First-principles data

compound; symmetry; system; theory; remark; result; measured
orthorhombic Ga₂AlPAs₂; Imm2; +2.4% strain applied along the [001] axis; DFT-LDA; -; volume 21.7 A^3/atom; -
monoclinic VPtTe₄; P2/m; -; LAK; doubtful: it includes the strain energy of another functional's geometry; formation enthalpy -0.28 eV/atom; -
orthorhombic TaSi₂C₃; Imm2; (001) in-plane biaxial strain of +3%; rev-vdW-DF2; -; "longest C bond length in the first coordination shell 1.835 Å; out-of-plane strain normal to (001) -1.886 %"; -
monoclinic MnZnSb₂O₇; C2; -0.8% strain applied along the [010] axis; GGA-PBE; -; calculated bandgap 0.00 eV; -
β-tridymite SiO₂; P6₃/mmc; -; MACE-MPA-0 (machine-learned potential); -; volume 17.3 A^3/atom; volume 15.23 Å³/atom (diffraction)
orthorhombic InGaPSb; Pmm2; using the InGaAsSb cell parameters; GGA-PBE; -; "average nearest-neighbor distance ⟨d_NN⟩ 2.652 Å; ⟨d_NN⟩ (P site, 4-fold coordination) 2.570 Å"; -
GaNbC2; R3m; -; MACE-MPA-0 (machine-learned potential); -; lowest zone-center optical phonon frequency (negative if imaginary) 77.44 cm-1; -
hexagonal LuNi₅; P6/mmm; -; GGA-PBE; -; "unit cell dimension a 4.837 Å; cell parameter along the c axis 3.959 Å; crystal density 9.697 g cm⁻³; average nearest-neighbor distance ⟨d_NN⟩ 2.482 Å"; a = 4.834, c = 3.969 Å (diffraction)
Zr3Ta5C8; R-3m; -; GGA-PBE; doubtful: it includes the strain energy of another functional's geometry; formation enthalpy -0.82 eV/atom; -
trigonal Co₅Ni₂Cu; P3m1; -; GGA-PBEsol; -; magnetic moment 1.17 Bohr magnetons per atom; -
cubic EuBaHfTiO₆; F-43m; using the EuSrHfTiO₆ cell parameters; GGA-PBE; -; largest single-site spin moment (m_max) 6.568 Bohr magnetons; -
8H-ZnS; P63mc; -; GGA-PBE; -; calculated direct gap E_g,dir 2.035 eV; band gap 3.83 eV (8H)
orthorhombic SnSiO₄; C222₁; -; MACE-MPA-0 (machine-learned potential); without LO-TO splitting; maximum zone-center phonon frequency (no LO-TO splitting) 990 cm-1; -
orthorhombic ZnHgH₃F; Amm2; -; PBE+D3; doubtful: it includes the strain energy of another functional's geometry; formation enthalpy -0.22 eV/atom; -
monoclinic SnSi₇; Pm; (001) in-plane biaxial strain of -1%; GGA-PBEsol; -; "longest Si bond length in the first coordination shell 2.552 Å; out-of-plane strain normal to (001) 0.558 %"; -
tetragonal WSe₃; P4/ncc; (001) in-plane biaxial strain of -1%; GFN1-xTB (tight binding); doubtful: it relaxed to a cell whose proportions differ from the given one's by over 8%; effective mass of electrons 1.04 m_e; -